MACE-MPA-0 (machine-learned potential) gives MgCdAlGa3O8 (R3m, No. 160) an elastic constant C44 of 58.04 GPa, a Poisson's ratio (Hill average) of 0.319, a longitudinal speed of sound in a polycrystal of 6.784 km/s, a transverse speed of sound in a polycrystal of 3.500 km/s and an elastic Debye temperature of 523.3 K.
PBEsol gives Sn3Si (P-4m2, No. 115) an elastic constant C44 of 33.07 GPa, a Poisson's ratio (Hill average) of 0.272, a Vickers hardness (empirical estimate) of 4.053 GPa, a longitudinal speed of sound in a polycrystal of 4.060 km/s, a transverse speed of sound in a polycrystal of 2.273 km/s and an elastic Debye temperature of 240.6 K.
PET-OMat-S (machine-learned potential) gives Zn2SiO4 (I-42m, No. 121) an elastic constant C44 of 52.96 GPa, a Poisson's ratio (Hill average) of 0.339, a longitudinal speed of sound in a polycrystal of 5.997 km/s, a transverse speed of sound in a polycrystal of 2.960 km/s and an elastic Debye temperature of 422.6 K. When Zn2SiO4 (willemite, R-3) is measured, the Debye temperature is 815 K (298 K, calorimetric, effective value from room-temperature heat capacity).
PBEsol gives half-Heusler HfPtGe (F-43m, No. 216) an elastic constant C44 of 82.13 GPa, a Poisson's ratio (Hill average) of 0.324, a longitudinal speed of sound in a polycrystal of 4.409 km/s, a transverse speed of sound in a polycrystal of 2.251 km/s and an elastic Debye temperature of 281.3 K.
SevenNet-0 (machine-learned potential) gives In4P2AsSb (P-42m, No. 111) an elastic constant C44 of 17.70 GPa, a Poisson's ratio (Hill average) of 0.338, a Vickers hardness (empirical estimate) of 2.428 GPa, a longitudinal speed of sound in a polycrystal of 3.611 km/s, a transverse speed of sound in a polycrystal of 1.786 km/s and an elastic Debye temperature of 193.0 K.
PBEsol predicts that rock salt InP (Fm-3m, No. 225) has an elastic constant C44 of 28.04 GPa.
MACE-MPA-0 (machine-learned potential) predicts that In4PbSi (R3m, No. 160) has an elastic constant C44 of 14.42 GPa, a Poisson's ratio (Hill average) of 0.428, a longitudinal speed of sound in a polycrystal of 2.359 km/s, a transverse speed of sound in a polycrystal of 0.838 km/s and an elastic Debye temperature of 93.08 K.
PBEsol predicts that Sn2GeSi (P-4m2, No. 115) has an elastic constant C44 of 42.79 GPa, a Poisson's ratio (Hill average) of 0.248, a Vickers hardness (empirical estimate) of 5.163 GPa, a longitudinal speed of sound in a polycrystal of 4.491 km/s, a transverse speed of sound in a polycrystal of 2.599 km/s and an elastic Debye temperature of 283.7 K.
MACE-MPA-0+D3(BJ) (machine-learned potential) gives YSc2In2N5 (R-3m) an elastic constant C44 of 99.84 GPa, a Poisson's ratio (Hill average) of 0.247, a longitudinal speed of sound in a polycrystal of 7.051 km/s, a transverse speed of sound in a polycrystal of 4.088 km/s and an elastic Debye temperature of 583.8 K.
SevenNet-l3i5 (machine-learned potential) gives Al3Nb3N8 (P-6, No. 174) an elastic constant C44 of 34.48 GPa, a Poisson's ratio (Hill average) of 0.385, a longitudinal speed of sound in a polycrystal of 6.770 km/s, a transverse speed of sound in a polycrystal of 2.923 km/s and an elastic Debye temperature of 404.4 K.
r2SCAN predicts that B2 YAg has an elastic constant C44 of 34.13 GPa, a Poisson's ratio (Hill average) of 0.326, a longitudinal speed of sound in a polycrystal of 4.000 km/s, a transverse speed of sound in a polycrystal of 2.034 km/s and an elastic Debye temperature of 235.9 K. Measurements on YAg (Pm-3m) find a C44 of 37.2 GPa (300 K, experiment quoted from Morris et al. 2004).
PET-OMat-S (machine-learned potential) predicts that PtNi3GeSi (P3m1) has an elastic constant C44 of 46.29 GPa, a Poisson's ratio (Hill average) of 0.384, a longitudinal speed of sound in a polycrystal of 4.934 km/s, a transverse speed of sound in a polycrystal of 2.143 km/s and an elastic Debye temperature of 311.9 K.
LDA predicts that Ga2AlAs2Sb (P3m1) has an elastic constant C44 of 34.99 GPa, a Poisson's ratio (Hill average) of 0.256, a Vickers hardness (empirical estimate) of 5.816 GPa, a longitudinal speed of sound in a polycrystal of 4.835 km/s, a transverse speed of sound in a polycrystal of 2.769 km/s and an elastic Debye temperature of 316.9 K.
Stillinger-Weber (force field) predicts that CdHgSeTe (P3m1, No. 156) has an elastic constant C44 of 18.58 GPa, a Poisson's ratio (Hill average) of 0.310, a longitudinal speed of sound in a polycrystal of 3.244 km/s, a transverse speed of sound in a polycrystal of 1.701 km/s and an elastic Debye temperature of 181.0 K.
PET-MAD-S 1.6 (machine-learned potential) predicts that AlIn2GaO6 (R3, No. 146) has an elastic constant C44 of 82.01 GPa.
LDA predicts that Li2MgPb (Fm-3m, No. 225) (using the Li2CdPb cell parameters) has an elastic constant C44 of 47.99 GPa and a Poisson's ratio (Hill average) of 0.245.
PBEsol gives VFeBi (F-43m) an elastic constant C44 of 16.58 GPa, a Poisson's ratio (Hill average) of 0.400, a longitudinal speed of sound in a polycrystal of 4.402 km/s, a transverse speed of sound in a polycrystal of 1.797 km/s and an elastic Debye temperature of 236.4 K.
MACE-MPA-0+D3(BJ) (machine-learned potential) predicts that ScAl3O6 (R-3, No. 148) has an elastic constant C44 of 75.14 GPa.
PET-OMat-S (machine-learned potential) predicts that HfAlTaN3 (P3m1, No. 156) has an elastic constant C44 of 157.4 GPa, a Poisson's ratio (Hill average) of 0.295, a longitudinal speed of sound in a polycrystal of 6.095 km/s, a transverse speed of sound in a polycrystal of 3.288 km/s and an elastic Debye temperature of 500.7 K.
vdW-DF gives LiIrIn2 (Fm-3m, No. 225) an elastic constant C44 of 55.45 GPa, a Poisson's ratio (Hill average) of 0.345, a longitudinal speed of sound in a polycrystal of 3.662 km/s, a transverse speed of sound in a polycrystal of 1.782 km/s and an elastic Debye temperature of 225.8 K.
PET-OMAD-S+D3(BJ) (machine-learned potential) predicts that Li2PBiO6 (R3) has an elastic constant C44 of 18.94 GPa, a Poisson's ratio (Hill average) of 0.278, a longitudinal speed of sound in a polycrystal of 4.925 km/s, a transverse speed of sound in a polycrystal of 2.732 km/s and an elastic Debye temperature of 422.5 K.
PET-OMat-S (machine-learned potential) predicts that Nb4ZrC2N3 (P-6m2, No. 187) has an elastic constant C44 of 86.49 GPa.
SevenNet-0 (machine-learned potential) gives ZrSiC2 (P3m1, No. 156) (remark: doubtful: the cell is unstable against strain in DFT) an elastic constant C44 of 36.30 GPa, a Poisson's ratio (Hill average) of 0.362, a longitudinal speed of sound in a polycrystal of 7.906 km/s, a transverse speed of sound in a polycrystal of 3.678 km/s and an elastic Debye temperature of 519.9 K.
PET-OMAD-S (machine-learned potential) predicts that WZ AlAs (using the GaAs cell parameters) has an elastic constant C44 of 28.77 GPa, a Poisson's ratio (Hill average) of 0.292, a longitudinal speed of sound in a polycrystal of 5.653 km/s, a transverse speed of sound in a polycrystal of 3.063 km/s and an elastic Debye temperature of 359.3 K. Measurements on unstrained AlAs (F-43m) find a Poisson's ratio of 0.27 and a longitudinal speed of sound of 5.7 km/s (approximate, derived from GaAs/AlAs superlattice line frequencies with elastic model, along growth axis, Raman folded acoustic phonons). Measurements on unstrained AlAs (cubic, F-43m) find a Debye temperature of 417 K (300 K).